First-principles data

InNbO4 [F-43m] was studied in HSE, where its enthalpy of formation equals -2.2 eV/atom. B19 IrW (+0.75% biaxial strain parallel to (100)) was studied in GGA-PBEsol, where its DOS near EF (about ±0.2 eV) equals 0.624 states/eV per atom, its mean magnitude of the group velocity on the Fermi surface equals 5.721 10⁵ m/s, its strain energy Es equals 3.639 meV per atom and its mean in-plane stress σ∥ (positive = tensile) equals 5.141 GPa. Within r²SCAN, InLaO3 [P63/mmc] ((0001) biaxial strain, ε∥ = +2.4%, ε⊥ = 0) is found to have a strain energy Es of 15.86 meV per atom and a mean in-plane stress σ∥ (positive = tensile) of 6.710 GPa. PRuSr [P4/nmm] (-0.8% biaxial strain parallel to (001)) was studied in GGA-PBEsol (remark: without LO-TO splitting), where its highest phonon wavenumber at q = 0 (without LO–TO splitting) equals 375 1/cm. Within AM05, Cu4Mo [R-3m] (remark: doubtful: it includes the strain energy of another functional's geometry) is found to have an enthalpy of formation of 0.2 eV/atom. BaS2Zn [R-3m] was studied in PET-OMat-S (machine-learned potential), where its modulus of rigidity (Hill average) equals 5.04 GPa, its E_Hill equals 14.17 GPa, its second-order elastic constant C11 equals 31.05 GPa, its second-order elastic constant C12 equals 16.68 GPa, its second-order elastic constant C13 equals 21.89 GPa and its second-order elastic constant C33 equals 60.11 GPa. Within r²SCAN, Ge3Se2Te [C2/c] is found to have a calculated bandgap energy of 0.2 eV. Li3S3SbSe [Cm] was studied in GGA-PBEsol, where its enthalpy of formation equals -0.8 eV/atom. F6HgNi [R-3] was studied in GGA-PBEsol, where its modulus of rigidity (Hill average) equals 13.60 GPa, its E_Hill equals 35.46 GPa, its second-order elastic constant C11 equals 44.90 GPa, its second-order elastic constant C12 equals 11.41 GPa and its second-order elastic constant C13 equals 27.65 GPa. Ga3P2Sb [I-4m2] (at 3 GPa) was studied in r²SCAN (remark: without LO-TO splitting), where its highest phonon wavenumber at q = 0 (without LO–TO splitting) equals 367 1/cm. As measured, Ga3P2Sb (alloy, F-43m) has a highest zone-centre phonon of 335 cm⁻¹ (film, Raman scattering). Within LDA, Ga2N5ScY2 [R3m] (remark: doubtful) is found to have a directional harmonic mean hole mass ⟨1/mh*⟩⁻¹ of 4.704 m0. BN [F-43m] (strained +4.5% in shear between [110] and [001]) was studied in revM11, where its calculated bandgap energy equals 11.2 eV. In the lab, unstrained BN (zincblende, F-43m) shows a band gap of 6.4 eV (300 K). AlReSn [P4/nmm] was studied in GGA-PBEsol, where its modulus of rigidity (Hill average) equals 110.0 GPa, its E_Hill equals 270.3 GPa, its second-order elastic constant C11 equals 286.6 GPa, its second-order elastic constant C12 equals 119.2 GPa, its second-order elastic constant C13 equals 113.3 GPa and its second-order elastic constant C33 equals 235.4 GPa. TaPtNi2 [I4/mmm] was studied in LDA (remark: doubtful: it includes the strain energy of another functional's geometry), where its enthalpy of formation equals -0.5 eV/atom. Within PET-OMAD-S (machine-learned potential), BMg3N3 [P63/m] (at p = 9 GPa) is found to have a volume per atom of 10 Å^3/atom. When BMg3N3 (P63/mmc) at ambient pressure is measured, the volume is 12.46 Å³/atom (diffraction). Within r2SCAN+D3(BJ)-ATM, MgTe2Zn [Pmc21] (+1.2% biaxial strain parallel to (100)) is found to have a calculated Eg (direct) of 2.082 eV. NbPt2 [Immm] was studied in LDA, where its DOS near EF (about ±0.2 eV) equals 0.558 states/eV per atom and its mean magnitude of the group velocity on the Fermi surface equals 6.068 10⁵ m/s. Within r²SCAN, Al5Ti [C2/m] is found to have an avg. NN distance at the Ti site (12 neighbors) of 2.827 Å. Within HSE, Co3NiRu4 [Im-3m] is found to have a DOS near EF (about ±0.2 eV) of 0.364 states/eV per atom, a near-EF spin polarization of -61.04 % and a largest local spin magnetic moment μ_spin of 2.364 μ_B. AsLaO3 [R3m] was studied in DD-RSH-CAM+SOC, where its calculated Eg (direct) equals 6.999 eV. AgF6GaSn [P312] (at p = 15 GPa) was studied in GGA-PBEsol, where its calculated bandgap energy equals 2.1 eV. Within HSE, InO3Sc [P63/mmc] (fixed InGaO3 cell) is found to have a calculated bandgap energy of 4.6 eV. Within GGA-PBEsol, Au4Hf [I4/m] (uniaxial strain ∥ [001]: -0.5%) (remark: without LO-TO splitting) is found to have a highest phonon wavenumber at q = 0 (without LO–TO splitting) of 142 1/cm. CuInIrZr [F-43m] was studied in rev-vdW-DF2, where its volume per atom equals 17 Å^3/atom. Hf2N2S [Immm] (-1.2% uniaxial strain along [010]) was studied in LDA, where its volume per atom equals 16 Å^3/atom. Within HSE, ScZrN2 [P4/mmm] is found to have a lowest zone-center optical phonon frequency (negative if imaginary) of 251.9 1/cm. Within PET-OMat-S (machine-learned potential), LaO2 [Fm-3m] is found to have an energy relative to the Immm phase of 179.8 meV per atom. Within SevenNet-l3i5 (machine-learned potential), NbCoMo4 [Cmm2] is found to have an enthalpy of formation of 0.0 eV/atom. CuMgNiTi [F-43m] was studied in HSE, where its calculated bandgap energy equals 0.0 eV. Within EV93, F4Rb2V [I4/mmm] is found to have a magnetic moment per atom of 0.0 μB/atom. BP [Fm-3m] was studied in LDA, where its DOS near EF (about ±0.2 eV) equals 0.378 states/eV per atom, its mean magnitude of the group velocity on the Fermi surface equals 10.66 10⁵ m/s and its energy relative to zinc blende equals 1022 meV per atom. Within r2SCAN+rVV10, CdTe4Zn3 [Amm2] (remark: doubtful: it includes the strain energy of another functional's geometry) is found to have a ΔE_mix vs. P42/mnm ZnTe and P42/mnm CdTe of 12.40 meV per atom.